{"compound": "CSi7", "space_group": "R3m", "system": "Al substituting for C, 1 in 4", "method": "GFN1-xTB (tight binding)", "DOS within ~0.4 eV of EF [states/eV per atom]": 0.282}
{"compound": "α-OSn", "space_group": "P4/nmm", "system": "2D form, number of layers: 1", "method": "PBEsol+D3(BJ)", "E_vac − E_VBM [eV]": 5.27, "measured": "OSn (P4/nmm): ionisation energy 4.65 eV (film, p-type, measured in air, photoelectron spectroscopy in air)"}
{"compound": "ordered Ga0.5Al0.5As", "space_group": "P1", "system": "Mg_Al (site 1 of 3), 1 of 6 replaced", "method": "WC", "remark": "doubtful: it includes the strain energy of another functional's geometry", "substitutional energy [eV]": 0.82}
{"compound": "LiI", "space_group": "Fm-3m", "system": "(110) surface, 4.3 Å film", "method": "PBEsol+D3", "electron affinity (EA) [eV]": 1.66, "measured": "LiI (Fm-3m): electron affinity 1.4 eV"}
{"compound": "perovskite CaMnO3", "space_group": "Pnma", "system": "N_O (5-fold site), 8.33% N doping", "method": "optB88-vdW", "remark": "not the ground state", "calculated largest energy gap near the Fermi level [eV]": 0.261, "calculated highest occupied to lowest unoccupied eigenvalue gap [eV]": 0.027, "measured": "undoped CaMnO3 (Pnma): band gap 1.55 eV (onset of optical conductivity)"}
{"compound": "Ga2AlPAs2", "space_group": "Imm2", "system": "(010) surface, 18.0 Å film", "method": "DFT-LDA", "remark": "doubtful: it includes the strain energy of another functional's geometry", "surface energy γ [J/m²]": 0.81}
{"compound": "A15 Mo3Os", "space_group": "Pm-3n", "system": "neutral Os-on-Mo antisite, 32-atom cell", "method": "r²SCAN", "mean outward relaxation of the nearest neighbours around the defect [Å]": -0.005, "maximum host-atom displacement [Å]": 0.035}
{"compound": "Mg8SiGe3", "space_group": "Pm-3m", "method": "GGA-PBE", "Voigt–Reuss–Hill shear modulus [GPa]": 43.77, "modulus of elasticity (Hill average) [GPa]": 102.4, "highest zone-center phonon frequency of the computed cell [1/cm]": 328.3, "E_mix (ref. Mg2Si and Mg2Ge, both Fm-3m) [meV/atom]": 0.15, "Voigt-Reuss-Hill Poisson ratio ν_VRH": 0.169, "polycrystalline longitudinal elastic wave velocity vl [km s⁻¹]": 6.277}
{"compound": "CHf6N3", "space_group": "Pm", "system": "Zr_Hf (site 1 of 6), 16.7% Zr doping", "method": "RPBE", "DOS within ~0.4 eV of EF [states/eV per atom]": 0.451}
{"compound": "ordered Mg0.5Cd0.5S", "space_group": "P3m1", "system": "(11-20) surface, slab thickness = 8.1 Å", "method": "GGA-PBEsol", "electron affinity (EA) [eV]": 3.87}
{"compound": "O4Pb3Sn", "space_group": "I4mm", "system": "2D form, 2-layer", "method": "PBE0@PBE", "calculated lowest direct band-gap energy E_dir [eV]": 3.039}
{"compound": "ordered GaP0.5As0.5", "space_group": "P3m1", "method": "HSE06@PBE", "calculated band gap [eV]": 1.42, "measured": "GaP0.5As0.5 (alloy, F-43m): band gap 2.05 eV"}
{"compound": "Ag5CuSn2", "space_group": "Pm", "method": "optB86b-vdW", "DOS within ~0.4 eV of EF [states/eV per atom]": 0.268}
{"compound": "Ge2N4Sn", "space_group": "P21/m", "system": "(010) surface, slab thickness = 6.4 Å", "method": "GGA-PBEsol", "surface energy γ [J/m²]": 1.77}
{"compound": "S3Sb2", "space_group": "C2/m", "system": "2D form, 3-layer", "method": "PBE+D3(BJ)", "mean nearest-neighbor separation [Å]": 2.511, "out-of-plane distance between the outermost atoms [Å]": 24.56, "average interlayer spacing [Å]": 8.978}
{"compound": "ordered Cd0.75Zn0.25S0.5Se0.5", "space_group": "R3m", "method": "GGA-PBEsol", "length of lattice vector a [Å]": 4.116, "cell parameter along the c axis [Å]": 40.87, "D_calc [g/cm³]": 5.188, "mean nearest-neighbor separation [Å]": 2.489, "separation of the closest pair of atoms [Å]": 2.314}
{"compound": "CdO4SiZn", "space_group": "I212121", "method": "DFT-LDA", "average electron effective mass [m0]": 0.32}
{"compound": "rock-salt GaTe", "space_group": "Fm-3m", "system": "neutral Te_Ga, gallium-rich, 32 atoms/cell", "method": "revPBE", "remark": "doubtful: it includes the strain energy of another functional's geometry", "E_form [eV]": 1.60}
{"compound": "ordered Mg1.5Zn0.5Sn0.5Si0.5O4", "space_group": "R3m", "method": "GGA-PBEsol", "volume per atom [Å3/atom]": 10.5}
{"compound": "LiCa2Mg", "space_group": "Fm-3m", "method": "GGA-PBE", "length of lattice vector a [Å]": 7.952, "D_calc [g/cm³]": 1.472, "mean nearest-neighbor separation [Å]": 3.443, "separation of the closest pair of atoms [Å]": 3.443}
{"compound": "ordered SnSi1.5Ge1.5C", "space_group": "R3m", "method": "GGA-PBEsol", "remark": "without LO-TO splitting", "highest optical phonon frequency at Γ [1/cm]": 708}
{"compound": "beta-N4Si3", "system": "Sb_Si, 1 of 12 replaced", "method": "GGA-PBE", "remark": "doubtful", "total magnetic moment per cell [μ_B]": 0.499, "largest local spin magnetic moment μ_spin [μ_B]": 0.106}
{"compound": "BiSbSeTe2", "space_group": "P2/m", "method": "HSE03", "calculated band gap [eV]": 0.35}
{"compound": "N3Ta2V", "space_group": "P-62m", "method": "GGA-PBE", "remark": "doubtful: it includes the strain energy of another functional's geometry", "formation enthalpy [eV per atom]": -1.21}
{"compound": "SeTi", "space_group": "Pnma", "system": "(100) surface, slab thickness = 9.6 Å", "method": "GGA-PBEsol", "DOS within ~0.2 eV of EF [states/eV per atom]": 0.802}
{"compound": "CsCl-type RuSi", "space_group": "Pm-3m", "method": "GGA-PBE", "length of lattice vector a [Å]": 2.935, "D_calc [g/cm³]": 8.479, "mean nearest-neighbor separation [Å]": 2.542, "separation of the closest pair of atoms [Å]": 2.542, "measured": "a = 2.9 Å (α, CsCl type), density 8.5 g/cm³ (β, B2)"}
{"compound": "Ta3Al5", "space_group": "P4/mmm", "method": "r²SCAN", "DOS within ~0.4 eV of EF [states/eV per atom]": 0.383}
{"compound": "MnO8Sr3V", "space_group": "R3m", "system": "neutral Va_Sr (site 1 of 3), 26-atom host supercell", "method": "GGA-PBE", "total magnetic moment per cell [μ_B]": 2.078, "largest local spin magnetic moment μ_spin [μ_B]": 0.834}
{"compound": "gamma-CuTi-type AgTi", "system": "(100) surface, slab thickness = 7.2 Å", "method": "RPBE", "DOS within ~0.2 eV of EF [states/eV per atom]": 0.882}
{"compound": "CdSe3Zn2", "space_group": "P3m1", "system": "neutral v_Cd (site 1 of 2), 48-atom host supercell", "method": "r²SCAN", "mean outward relaxation of the nearest neighbours around the defect [Å]": -0.235, "maximum host-atom displacement [Å]": 0.249}
{"compound": "NaSbZn", "space_group": "P4/nmm", "system": "(100) surface, slab thickness = 4.4 Å", "method": "WC", "calculated band gap [eV]": 0.52}
{"compound": "ordered Ta0.75Nb0.25As0.25P0.75", "space_group": "Cm", "method": "r²SCAN", "volume per atom [Å3/atom]": 16.2}